| Crystal | Space group | System | experiment | Theory | Remark | EA [eV] |
|---|---|---|---|---|---|---|
| Sc2F3Br3 | R3 | sheet, 3 layers | - | PBE0+D3(BJ) | doubtful | 2.0 |
| SrZn2As2 | P-3m1, trigonal | (11-20)-oriented surface, 4.3 Å film | - | optB88-vdW | - | 2.7 |
| SrFCl | P63/mmc, hexagonal | (11-20)-oriented surface, 6.2 Å film | - | PBE+D3 | - | 0.6 |
| Ga2SeS | P63mc, hexagonal | nanosheet, 2 layers | - | PBE+D3 | doubtful | 3.4 |
| SnSb2Te4 | R-3m, rhombohedral | nanosheet, 1 layer | - | rev-vdW-DF2 | - | 4.4 |
| Ge2SSe | P21/m | sheet, 2 layers | - | DFT-LDA | - | 3.8 |
| rock-salt SnSe | Fm-3m | (110) surface, 8.4 Å film | SnSe (orthorhombic (GeS-type, Pnma)): electron affinity 4.03 eV ((100) face, photoemission plus optical absorption) | rev-vdW-DF2 | - | 4.0 |
| PbSnI6 | R3, rhombohedral | nanosheet, 2 layers | - | DFT-LDA | - | 5.6 |